1. tantalum vanadium oxide (TaVO5) (space group Pnma): GW (G₀W₀@r2SCAN) computed band-gap energy 4.27 eV
2. Ba2(SO4)2·H2O (space group P3121): HSE06 computed band-gap energy 7.31 eV
3. Ba1 Ge3 O7 (space group P21): HSE06 computed band-gap energy 5.05 eV
4. titanium tantalum oxide (TiTa2O7) (space group Ima2): HSE06 computed band-gap energy 4.11 eV
5. Be5 Sb2 Te4 (space group I41/amd): DD-RSH-CAM with spin-orbit coupling computed band-gap energy 1.46 eV
6. titanium niobium carbide (TiNb5C4) (space group C2/m): r2SCAN computed band-gap energy 0.00 eV
7. cesium magnesium bismuth telluride (CsMg2BiTe) (space group Pnma): HSE06+D3 computed band-gap energy 1.51 eV
8. Na2NbSbO6 (space group R-3): r2SCAN computed band-gap energy 3.34 eV
9. orthorhombic SrHfO3 (space group Pnma): GW (G₀W₀@r2SCAN) computed band-gap energy 6.52 eV; vs lab value: SrHfO3 (Pnma): band gap 6.1 eV (film, spectroscopic ellipsometry)
10. Ba2O(O2) (space group Pbcn): HSE06 computed band-gap energy 4.03 eV
11. rubidium potassium tin oxide (RbKSn2O3) (space group R-3m): HSE06 computed band-gap energy 1.69 eV
12. Sr3BiN (space group Pm-3m): HSE06 computed band-gap energy 0.94 eV; vs lab value: band gap 0.89 eV (powder, diffuse reflectance)
13. erbium gold oxide (ErAuO2) (space group R-3m): HSE06 (remark: 4f levels left out) computed band-gap energy 3.54 eV
14. 2H-NbSe2 (space group P63/mmc): r2SCAN+rVV10 computed band-gap energy 0.00 eV; vs lab value: band gap 0 eV (a metal, no gap)
15. Ga2 In1 N1 O3 (space group Cc): HSE06 computed band-gap energy 2.46 eV
16. lanthanum iron gallium oxide (La2FeGaO6) (space group P21/c): HSE06 computed band-gap energy 3.70 eV
17. La1 Na1 O4 (space group P-1): G0W0 with spin-orbit coupling computed band-gap energy 6.42 eV
18. Ge11 O24 Pd1 (space group C2): r2SCANh computed band-gap energy 3.23 eV
19. Ba1 Se3 Si1 (space group Pnma): evGW0 computed band-gap energy 3.43 eV
20. Cu2 S3 Si1 (space group P31): r2SCAN computed band-gap energy 1.43 eV; vs lab value: Cu2 S3 Si1 (phase not stated): band gap 2.56 eV
21. mercury gallium fluoride (Hg3GaF6) (space group R-3m): DD-RSH-CAM with spin-orbit coupling computed band-gap energy 3.75 eV
22. LiSr4SbS3 (space group P63/mmc): HSE06 computed band-gap energy 1.31 eV
23. titanium carbide (Ti3C) (space group Immm): r2SCAN computed band-gap energy 0.00 eV
24. thallium hafnium nitride (Tl2Hf4N3) (space group R-3m): r2SCAN computed band-gap energy 0.00 eV
25. Hf2O3Te (space group P21/c): HSE06 computed band-gap energy 1.71 eV
26. Ag2 S2 Sn1 Te2 Zn1 (space group Fmm2): HSE06 computed band-gap energy 0.19 eV
27. Mg16 O32 Si7 Sn1 (space group Cm): r2SCAN0 computed band-gap energy 6.71 eV
28. 2H delafossite CuCoO2: r2SCAN+U computed band-gap energy 1.70 eV
29. Al1 F1 O4 W1 (space group C2/c): HSE06 computed band-gap energy 5.92 eV
30. Al2Te3 (space group P21/c): G0W0 with spin-orbit coupling computed band-gap energy 2.85 eV; vs lab value: Al2Te3 (phase not stated): band gap 2.5 eV
31. bismuth telluride (BiTe) (space group Pm): r2SCAN+rVV10 computed band-gap energy 0.00 eV
32. Ca3 O3 Sn1 Te1 (space group Pmn21): HSE06 computed band-gap energy 1.17 eV